DFT results

HfMnRhFe [F-43m]
functional: DFT (r2SCAN)
net magnetization: 1.4 Bohr magnetons per atom

AlCoNbLi [No. 216]
functional: hybrid DFT (HSE06)
ΔEf: -0.2 eV atom⁻¹

VLuO3 perovskite, at 5 GPa
functional: DFT (r2SCAN)
computed energy gap: 0.2 eV

C18H10Cl2O2S2 [No. 2], +1.5% uniaxial strain along [100]
functional: DD-PBE0
computed energy gap: 3.0 eV
experimental value: unstrained C18H10Cl2O2S2 (P-1): optical gap = 2.08 eV (295 K, optical spectroscopy)